Calculated properties

compound; space group; case; method; remark; result; measured
MgZnO2; R-3m; -; r²SCAN; -; "length of lattice vector a 2.997 angstrom; c 29.33 angstrom; theoretical density 5.313 g/cm³; mean NN distance 2.111 angstrom"; -
Ag3Mo; Fm-3m; -; PBEsol; not the ground state; formation energy from the elements 0.65 eV per atom; -
hcp Cd; -; -; PBEsol; -; "D(E) averaged from about 0.2 eV below to about 0.2 eV above E_F 0.220 states/eV per atom; mean Fermi speed 14.22 10⁵ m/s"; -
Ba2YInSe5; Cmc2_1; biaxially strained by +4.5% in the (001) plane; r²SCAN; -; "longest Se bond length in the first coordination shell 3.010 angstrom; out-of-plane strain ε_⊥ for the (001) orientation -4.027 %"; -
GeSi11; R3; -; LDA; -; formation energy from the elements 0.01 eV per atom; -
Pb2SnI6; P-3m1; -; LDA; -; "hole effective mass m_h* harmonically averaged over directions 0.685 m_0; Voigt–Reuss–Hill shear modulus 10.41 GPa; Young's modulus (Voigt–Reuss–Hill average) 27.38 GPa; stiffness matrix element C11 38.06 GPa; stiffness matrix element C12 14.20 GPa"; -
SrCdO2; P4/mmm; -; LDA; -; mean atomic volume 14.9 Å^3/atom; -
α-Ti; P63/mmc; -; EAM (force field); -; mean atomic volume 17.9 Å^3/atom; volume = 17.66 Å³/atom (diffraction)
Au2Ag7Sn3; Amm2; shear strain of +2.4% between the [010] and [100] directions; PBEsol; doubtful; D(E) averaged from about 0.4 eV below to about 0.4 eV above E_F 0.283 states/eV per atom; -
YScLa2O6; P-3m1; -; SevenNet-0 (machine-learned potential); -; compression modulus 107 GPa; -
V4CoSb2; I4/mcm; -; PBE; -; maximum local spin moment 0.020 Bohr magnetons; -
MnP-type IrSi; Pnma; -; LDA; -; formation energy from the elements -0.75 eV per atom; formation enthalpy = -128 kJ/mol (298 K)
TiMoN2; R-3m; -; MACE-MPA-0 (machine-learned potential); -; softest optical mode frequency at q = 0 (negative if unstable) -118.6 cm^-1; -
A-type Nd2O3; -; biaxially strained by +1% in the (0001) plane; PBEsol; -; "length of lattice vector a 3.790 angstrom; c 5.848 angstrom; theoretical density 7.679 g/cm³; mean NN distance 2.345 angstrom; minimum first-shell coordination distance d_min of O 2.278 angstrom; longest O bond length in the first coordination shell 2.613 angstrom"; "unstrained Nd2O3 (A-type (hexagonal La2O3 type), P-3m1): a = 3.84, c = 6.01 Å; unstrained Nd2O3 (P-3m1): density = 7.2 g/cm³"
AuCu5Sn4Bi2; Cm; -; PBEsol; -; mean atomic volume 19.9 Å^3/atom; -
HfTiS4; P21/m; -; r²SCAN; doubtful; electron effective mass m* 0.51 m_0; -
CaZrRh2In10; Pmmm; under uniaxial strain of -3.6% in the [001] direction; r²SCAN; -; computed electronic band gap 0.00 eV; -
Cd4Zn4S7Se; P3m1; -; optB88-vdW; -; electron effective mass m* 0.12 m_0; -
Hf4CN3; Cmmm; +1% biaxial strain in the (001) plane, other dimensions held; rev-vdW-DF2; -; D(E) averaged from about 0.2 eV below to about 0.2 eV above E_F 0.273 states/eV per atom; -
Mn2Co3Pt3; P-4m2; -; MACE-MPA-0 (machine-learned potential); -; stiffness matrix element C44 122.8 GPa; -
CuGaS2; Amm2; -; HSEsol; doubtful: it includes the strain energy of another functional's geometry; energy per atom referenced to the I-42d atomic arrangement 111.6 meV per atom; -
HfTi3Si4; Pm; +2.25% shear strain between [100] and [010]; r²SCAN; -; "D(E) averaged from about 0.4 eV below to about 0.4 eV above E_F 0.351 states/eV per atom; ΔE vs. the undeformed cell 3.695 meV per atom; stress in shear 3.430 GPa"; -
TiTaNb5N7; I4mm; shear strain of +1.2% between the [001] and [100] directions; PBEsol; -; D(E) averaged from about 0.4 eV below to about 0.4 eV above E_F 0.445 states/eV per atom; -
CoPt2NiSi4; Pm; -; PBEsol; doubtful: it includes the strain energy of another functional's geometry; formation energy from the elements -0.67 eV per atom; -